{"formula": "C₁₀HgMn₂O₁₀", "sg": "P-1", "case": "pressurized to 4.5 GPa", "xc": "optPBE-vdW", "volume [Å3/atom]": 13.1, "experiment": "C10HgMn2O10 (P-1) at ambient pressure: volume = 16.19 Å³/atom (diffraction)"}
{"formula": "Ti₅Co₆Ni", "sg": "Immm", "case": "pressurized to 3 GPa", "xc": "r2SCAN meta-GGA", "volume [Å3/atom]": 12.1}
{"formula": "Lu3Zn4Si2", "sg": "P-62m", "xc": "HSE06 hybrid DFT", "volume [Å3/atom]": 18.2}
{"formula": "CdZnO₂", "sg": "I4₁/amd", "case": "pressurized to 10 GPa", "xc": "r2SCAN meta-GGA", "volume [Å3/atom]": 11.0}